compound; symmetry; system; experimental value; theory; result
Mg₄Ta₂Pd₃Pt₃; Pmma, No. 51; 2 + 2 superlattice; -; GGA-PBEsol; volume 16 Å³ per atom
In2Al2PNSb2; Pmm2; 1 + 1 superlattice; -; HSE; calculated band gap 0.0 eV
NbAs; I41md; -; Debye temperature 450 K (Weyl semimetal phase, single crystal, calorimetric, thermal relaxation calorimetry); r²SCAN; "elastic constant C44 91.47 GPa; Poisson's ratio (Hill average) 0.264; longitudinal speed of sound in a polycrystal 6.144 km/s; transverse speed of sound in a polycrystal 3.479 km/s; elastic Debye temperature 442.9 K"
SrCaNb₂O₆; P4/mmm, No. 123; 1 + 1 superlattice; -; GGA-PBEsol; elastic Debye temperature 542.9 K
SbP₅; Cm, No. 8; -; -; GGA-PBEsol; mean distance from P to its 2 nearest neighbours 2.310 Å
CsRbHfF₄Br₂; P2/m, No. 10; 2 + 2 superlattice; -; GGA-PBEsol; calculated band gap 4.8 eV
CrFePt₆; P4/mmm, No. 123; 1 + 1 superlattice; -; MS-B86bl; net moment 0.9 μB per atom
TiCoGe; Pnma, No. 62; -; -; PET-OMat-S (machine-learned potential); elastic Debye temperature 442.7 K